Simulation summary

Ti₆Ga₂Se in Fm3̄m was studied in MACE-MPA-0 (machine-learned potential), where its bulk modulus equals 107 GPa.
TaCo in Pm-3m was studied in SOGGA (remark: not the ground state), where its total magnetic moment per atom equals 0.81 μB per atom.
SnF2O3S2 in P3121 was studied in r2SCAN+D3(BJ), where its computed minimum direct band gap equals 0.644 eV.
AlO in Imm2 (-3% isotropic strain within the (010) plane) was studied in DFT-HSE06, where its a-axis length equals 2.864 Å, its cell parameter along the b axis equals 8.482 Å, its c lattice constant equals 4.625 Å, its D_calc equals 2.540 g/cm3, its average nearest-neighbour interatomic distance equals 1.786 Å and its minimum first-shell distance around Al equals 1.786 Å.
Within PET-OMat-S (machine-learned potential), Mn₇Ga₂O₆ in C2/m (remark: without LO-TO splitting) is found to have a maximum zone-center phonon frequency (no LO-TO splitting) of 565 cm^-1.
Within DFT-HSE06, Na2SiMoN4 in I-4 (+4.5% biaxial strain in the (001) plane) is found to have a volume of 14.1 Å³ per atom.
Zr₂VS₄Te₂ in Cm (under +4.5% shear between [010] and [001]) was studied in BEEF-vdW, where its computed bandgap energy equals 0.00 eV.
Within DFT-PBEsol, Lu₂Si₂O₇ in Fd3̄m is found to have a reciprocal of the direction-averaged inverse hole effective mass of 1.317 m₀, a G_Hill of 146.3 GPa, a polycrystalline Young's modulus (Hill) of 364.9 GPa, a C11 of 452.0 GPa and a C12 of 134.8 GPa. Experimentally, Lu2Si2O7 (beta (type C), C2/m) has a Young's modulus of 198 GPa (ceramic, 300 K, nanoindentation).
Within PET-OMAD-S (machine-learned potential), Li₂Ba₂AsBi in Ama2 is found to have a G_Hill of 23.59 GPa, a polycrystalline Young's modulus (Hill) of 56.58 GPa, a maximum phonon frequency at Γ (simulation cell) of 346.8 cm^-1, a configurational energy (P6̄m2 ordering taken as zero) of -2.855 meV per atom, a Poisson's ratio (Voigt–Reuss–Hill average) of 0.199 and a longitudinal acoustic velocity (polycrystalline average) of 3.411 km s⁻¹.
La₂YScO₆ in P6̄m2 (uniaxially strained by -1% along [0001]) was studied in DFT-HSE06, where its a-axis length equals 6.063 Å, its c lattice constant equals 6.090 Å, its D_calc equals 4.348 g/cm3, its average nearest-neighbour interatomic distance equals 2.252 Å, its minimum first-shell distance around Sc equals 2.206 Å and its largest Sc–ligand distance in the first coordination shell equals 2.206 Å.
Ca₅Pt₂Sn in I4/mcm was studied in DFT-PBEsol, where its electronic DOS in a window of about ±0.4 eV centered on the Fermi energy equals 0.510 states/eV per atom, its G_Hill equals 20.94 GPa, its polycrystalline Young's modulus (Hill) equals 54.07 GPa, its C11 equals 68.64 GPa, its C12 equals 38.81 GPa and its C13 equals 30.82 GPa.
La₃Ni₂C₆ in I4/mmm was studied in PET-MAD-S 1.6 (machine-learned potential), where its lowest Γ-point phonon frequency excluding acoustic modes (imaginary reported as negative) equals -350.9 cm^-1.
SeO₃ in Cmcm (under an applied pressure of 2 GPa) was studied in DD-PBE0, where its computed bandgap energy equals 5.94 eV.
4H-ZnS (+1% biaxial (112̄0) strain at constant perpendicular cell length) was studied in DFT-HSE06 (remark: doubtful: the reference from which the result counts may be unsound), where its strain-induced change in total energy equals 1.955 meV per atom.
CrN in I4/mmm was studied in BEEF-vdW, where its volume equals 9.0 Å³ per atom. Experimentally, CrN (Fm-3m) has a volume of 8.92 Å³/atom (diffraction).
La₂PtAs₂ in P6₃/mmc (+3% isotropic strain within the (0001) plane) was studied in N12, where its volume equals 25.1 Å³ per atom.
Within DFT-PBEsol, Fe₃Cu in Pmm2 is found to have a total magnetic moment per atom of 1.68 μB per atom.
MnFeCo₂Ni₄ in Pmm2 was studied in DFT-PBEsol, where its electronic DOS in a window of about ±0.2 eV centered on the Fermi energy equals 1.006 states/eV per atom, its spin polarisation of the electronic states near the Fermi level equals -9.03 % and its maximum local spin moment equals 3.005 μB.
Within DFT (LDA), Ru₈Cu in I4/mmm is found to have an electronic DOS in a window of about ±0.2 eV centered on the Fermi energy of 0.897 states/eV per atom.
Within DFT-HSE06, LiRuC₂O₆ in R3̄ (remark: without LO-TO splitting) is found to have a maximum zone-center phonon frequency (no LO-TO splitting) of 1421 cm^-1.
Within r2SCAN+rVV10, GeSc2Te4 in I-4m2 is found to have a computed minimum direct band gap of 0.471 eV.
Within AM05+SOC, MnHg₃Se₄ in P4̄3m (+0.5% isotropic strain within the (111) plane) is found to have an electronic DOS in a window of about ±0.2 eV centered on the Fermi energy of 0.051 states/eV per atom, a maximum local spin moment of 4.135 μB and a largest absolute orbital contribution to an atom's magnetic moment of 0.013 μB.
Within rSCAN, TiAl5TaRe2 in Cm is found to have an electronic DOS in a window of about ±0.2 eV centered on the Fermi energy of 0.487 states/eV per atom.
Within DFT-PBEsol, Cs₂LiCrH₆ in P3̄m1 (magnetic moments reversed on every other (0001) plane) is found to have a total magnetic moment per atom of 0.00 μB per atom.